DFT results

HSE06@PBE gives a neutral In vacancy in InAlN2 (Cm) (under +1% of biaxial strain in the (10-10) plane (on the ordered crystal's own axes), 32-atom cell) a calculated occupied-unoccupied gap of 0.887 eV, a cell spin magnetic moment of 3 Bohr magnetons and a maximum site-projected spin moment of 0.232 Bohr magnetons. rVV10 predicts that the (100) surface of Sc3Pb (I4/mmm) (6.5 Å film) has a calculated bandgap energy of 0.00 eV. r2SCAN predicts that a neutral missing Mg atom (v_Mg) in wurtzite MgTe (supercell of 36 atoms) has a cell spin magnetic moment of 2 Bohr magnetons and a maximum site-projected spin moment of 0.229 Bohr magnetons. r2SCAN predicts that 3C-SiC (F4̄3m, #216) has a mean atomic volume of 10.4 Å³/atom. Measurements on it find a volume of 10.35 Å³/atom (diffraction).